Computed values

r2SCAN+U run on CoMn2F6 (cobalt manganese fluoride) [P4_2/mnm] finished: largest atom-resolved magnetic moment = 4.25 Bohr magnetons, magnetization = 0.00 T, min(E_non-FM) − EFM = -21 meV per magnetic atom
DFT (r2SCAN) run on La4N2S3 [Pnnm] finished: volumetric mass density = 5.25 g/cc, energy above the lowest-energy combination of other phases = -50 meV per atom, cohesive energy = 6.01 eV atom⁻¹
DFT (r2SCAN) run on Ra(N3)2 [C2/m] finished: ΔEf = -0.14 eV atom⁻¹
DFT (r2SCAN) run on Fe6BC [P2_1/m] finished: largest atom-resolved magnetic moment = 2.70 Bohr magnetons, magnetization = 2.11 T, unsigned degree of spin polarisation at EF = 35 %, min(E_non-FM) − EFM = 70 meV per magnetic atom
DFT (r2SCAN) run on K2TaNbO6 (potassium tantalum niobium oxide) [R3m] finished: volumetric mass density = 5.79 g/cc, energy above the lowest-energy combination of other phases = 3 meV per atom, cohesive energy = 6.16 eV atom⁻¹
DFT (r2SCAN) run on ThBe2Ge2 [I4/mmm] finished: net magnetization = 0.00 μB/atom
G0W0 from HSE06 run on AgMnO2 [C2/m], start: HSE06 finished: G0W0 quasiparticle band gap with an HSE06 starting point = 2.74 eV, G0W0/HSE06 lowest spin-allowed direct bandgap = 2.91 eV, CBM spin splitting ΔE_CBM (G₀W₀/HSE06) = 0.00 eV, VBM exchange splitting ΔEex (G₀W₀/HSE06) = 0.00 eV [lab value: band gap 1.43 eV (powder, indirect optical transition)]
DFT (r2SCAN) run on Ti3CuP2 (titanium copper phosphide) [Pmc2_1] finished: ΔEf = -0.98 eV atom⁻¹
DFT (r2SCAN) run on ReNi2Os [Pmmn] finished: net magnetization = 0.00 μB/atom
DFT (PBE) run on K2CoCl6 (potassium cobalt chloride) [Fm-3m] finished: largest atom-resolved magnetic moment = 0.81 Bohr magnetons, magnetization = 0.05 T, unsigned degree of spin polarisation at EF = 97 %, min(E_non-FM) − EFM = 36 meV per magnetic atom
r2SCAN+U+rVV10 run on SrMn2O4 (strontium manganese oxide) [R-3m] finished: calculated smallest valence-to-conduction band separation at the same k-point = 1.27 eV
PBEsol+DMFT at 600 K, paramagnetic run on Ca2FeO4 (calcium iron oxide) [Pbca], double counting: following, kelvin: 600 finished: paramagnetic DFT+DMFT gap = 0.0 eV, largest long-lived local moment along one axis in paramagnetic DMFT = 3.7 Bohr magnetons, maximum DMFT instantaneous local moment √⟨m_z²⟩ = 3.89 Bohr magnetons
DFT (r2SCAN) run on Rb2CuCl6 [C2/c] finished: volume = 32.1 Å³ per atom
r2SCAN+rVV10 run on UPdSb (uranium palladium antimonide) [P6_3mc] finished: volumetric mass density = 11.18 g/cc, energy above the lowest-energy combination of other phases = -44 meV per atom, cohesive energy = 5.14 eV atom⁻¹, density of states at the Fermi level = 0.19 per eV per atom
DFT (r2SCAN) run on Na2MnTeO6 [P21/c] finished: ΔEf = -1.63 eV atom⁻¹
DFT (r2SCAN) run on C16 Zr2Ni finished: bulk modulus = 123 GPa [lab value: bulk modulus 119 GPa (CuAl2 type (C16), extrapolated to 0 K)]